compound; space group; system; theory; remark; result; expt.
hexagonal boron phosphide (BP); P-6m2, hexagonal; input structure in space group P-6m2; LDA; doubtful: it includes the strain energy of another functional's geometry; relative energy vs. the wurtzite polymorph 470.5 meV atom⁻¹; -
cubic ordered AlSb0.75As0.25; P-43m, cubic; -; r²SCAN; -; calculated minimum direct band gap 1.290 eV; -
monoclinic ZrSnHf2Si2O12; C2, monoclinic; -3% axial strain along [010] at fixed cross-section; GGA-PBE; doubtful; harmonic average of the effective mass of holes over crystal directions 3.094 m₀; -
GaAl3Sb4; Pmm2; -; r²SCAN; -; E_f 0.09 eV atom⁻¹; -
orthorhombic VMoGeSi3; Amm2, orthorhombic; -; LDA (VWN); -; electronic density of states near the Fermi level (within about 0.2 eV) 0.373 states/eV per atom; -
monoclinic IrPd2NiGe4; Pm, monoclinic; -; optB86b-vdW; doubtful: it includes the strain energy of another functional's geometry; E_f -0.37 eV atom⁻¹; -
gallium telluride (GaTe); -; 2D form, in-plane strain: +1.5%, biaxial; HSE06@PBE; -; electron affinity χ 3.72 eV; -
tetragonal TlInI2; P4/mmm, tetragonal; -; RPBE; without LO-TO splitting; maximum zone-center phonon frequency (no LO-TO splitting) 67 cm-1; -
orthorhombic MgCdZn2O4; Amm2, orthorhombic; -; PBEsol+D3; without LO-TO splitting; maximum zone-center phonon frequency (no LO-TO splitting) 592 cm-1; -
TlAlPAs; P3m1; -; GGA-PBEsol; -; V/N 24.8 A^3/atom; -
trigonal copper gallium oxide (CuGaO2); P3m1, trigonal; +1% equibiaxial strain in (0001), other strain components zero; LDA; -; "electronic density of states near the Fermi level (within about 0.4 eV) 0.427 states/eV per atom; highest spin moment of any atom 0.000 μ_B"; -
hexagonal ordered W0.5Mo0.5Co3; P-6m2, hexagonal; 15 GPa; r²SCAN; -; magnetic moment per atom 0.31 μB/atom; -
Mo2Se3Te; Pmm2; -0.75% biaxial strain in the (010) plane; PBE+D3(BJ); -; "longest center-to-vertex distance in the Se coordination polyhedron 2.537 angstrom; perpendicular strain ε_⊥ along the (010) normal 0.346 %"; -
LaNi3B; Imma; -; GGA-PBE; -; V/N 14.5 A^3/atom; -
rock-salt GeSe; Fm-3m; -; r²SCAN; -; "VRH shear modulus G 43.81 GPa; polycrystalline Young's modulus (Hill) 105.8 GPa; second-order elastic constant C11 171.1 GPa; second-order elastic constant C12 5.02 GPa; second-order elastic constant C44 27.71 GPa; Voigt-Reuss-Hill Poisson ratio ν_VRH 0.208"; -
rhombohedral Li2Zn2InSb; R3m, rhombohedral; -; MACE-MPA-0 (machine-learned potential); without LO-TO splitting; maximum zone-center phonon frequency (no LO-TO splitting) 277 cm-1; -
ordered PbS0.5Se0.5; -; 2D form, in-plane strain: -0.75%, biaxial; PBE0@PBE; -; calculated band gap E_g 2.26 eV; -
rock-salt NaBr; Fm-3m; +4.5% biaxial strain in the (001) plane; r2SCAN+D4; "doubtful; without LO-TO splitting"; maximum zone-center phonon frequency (no LO-TO splitting) 169 cm-1; NaBr (Fm-3m): highest zone-centre phonon = 135 cm⁻¹ (film, far-infrared transmission)
LaLuAl2O6; P21/c; -; r²SCAN; -; harmonic average of the effective mass of holes over crystal directions 1.460 m₀; -
pyrite-type titanium dioxide; Pa-3, cubic; -; PET-MAD-S 1.6+D3(BJ) (machine-learned potential); -; B_0 268 GPa; TiO2 (tetragonal): bulk modulus = 210.2 GPa (single crystal, 293 K, Reuss value from single-crystal elastic constants)
tetragonal Sc2BC2; I4/mmm, tetragonal; -; revTPSS; -; V/N 11.8 A^3/atom; -
SiSe2; Ibam; -; HSE; -; calculated band gap E_g 2.44 eV; SiSe2 (phase not stated): band gap = 2.4 eV
Ta3VS10; P4mm; at 2 GPa; GGA-PBE; -; volumetric change -3.991 %; -
monoclinic In6Sn; C2/m, monoclinic; +1.5% (001) biaxial strain; SCAN; -; calculated band gap E_g 0.00 eV; -